Calculated properties

- BiMn₂O₅ (Pbam, #55): PBE+U G_iso 61.7 GPa, E (polycrystalline average) 158 GPa, isotropic Poisson ratio ν 0.285, C11 134 GPa, C12 91.9 GPa, C13 73.7 GPa
- Ba₂HgS₅ (Pnma, #62): LDA unit cell dimension a 11.964 Å, unit-cell edge length b 8.407 Å, cell parameter along the c axis 8.150 Å; vs experiment: a = 12.19, b = 8.677, c = 8.371 Å (293 K, diffraction, on the paper's own axes)
- Ba₂BiFeS₅ (Pnma, #62): HSE06 theoretical minimum vertical gap between the valence and conduction bands 2.37 eV; vs experiment: band gap 1.28 eV (orthorhombic Pnma, powder, UV-vis-NIR absorption)
- Mn₂ZnAs₂ (P3̄m1, #164): optB88-vdW E_f 0.01 eV atom⁻¹
- NaBa₄Sb₃O₁₂ (Im3̄m, #229): B3LYP theoretical Eg 3.61 eV
- spinel CdCr2Se4 (Fd-3m): PBE0 C33 100 GPa, C44 39.1 GPa, C66 39.1 GPa
- Ru (elemental ruthenium): BLYP C33 545 GPa, C44 156 GPa, C66 161 GPa; vs experiment: C33 640.5 GPa, C44 189.2 GPa (hexagonal, single crystal, 293 K, ultrasonic), C66 187.5 GPa (hcp, 300 K)
- Heusler Mn₂VGa (Fm3̄m, #225): HSE06+D3 spin magnetic moment of Mn 3.87 μ_B, spin magnetic moment of V 2.36 μ_B; vs experiment: ordered moment -1.28 μB (for Mn, 295 K, neutron diffraction at room temperature), ordered moment 0.7 μB (for V, with roughly 8% anti-site disorder, at 6 K, by neutron diffraction)
- RbSb (P2₁2₁2₁, #19): r2SCAN0 volume per atom 42.8 Å^3/atom; vs experiment: volume 42.17 Å³/atom (diffraction)
- rock-salt titanium(IV) carbide (Fm3̄m, #225): PBEsol G_iso 190 GPa, E (polycrystalline average) 461 GPa, isotropic Poisson ratio ν 0.214, C11 559 GPa, C12 123 GPa, C13 123 GPa; vs experiment: shear modulus 186 GPa (single crystal, 298 K, carbon-deficient, C/Ti 0.91), Young's modulus 450 GPa, Poisson's ratio 0.19 (face centered cubic), C11 524.5 GPa (single crystal, 298 K), C12 113 GPa (NaCl structure)
- Na₂Zn₃(SeO₃)₄ (C2/c, #15): r2SCAN E_f -1.31 eV atom⁻¹
- Mn5Si3O12 (Ia-3d): r2SCAN+U spin magnetic moment of Mn 4.40 μ_B
- C15 LaIr₂: MS2 E_f -0.67 eV atom⁻¹
- Ba3Bi2TeO9 (P-3c1): HSE06+D3 theoretical Eg 3.05 eV
- Sr(NO₃)₂ (strontium dinitrate) (Pa3̄, #205): revPBE G_iso 7.04 GPa, E (polycrystalline average) 18.7 GPa, isotropic Poisson ratio ν 0.330, C11 25.6 GPa, C12 14.7 GPa, C13 14.7 GPa; vs experiment: shear modulus 13.8 GPa (298 K, Hill average of single-crystal elastic constants), Young's modulus 30.9 GPa (293 K, Hill average of single-crystal elastic constants), Poisson's ratio 0.347 (293 K, Hill average of single-crystal elastic constants), C11 42.55 GPa (293 K, ultrasonic), C12 29.21 GPa (293 K, ultrasonic)
- Bi₄O₃(BO₃)₂ (P2₁/c, #14): B3LYP theoretical Eg 4.41 eV; vs experiment: band gap 3.02 eV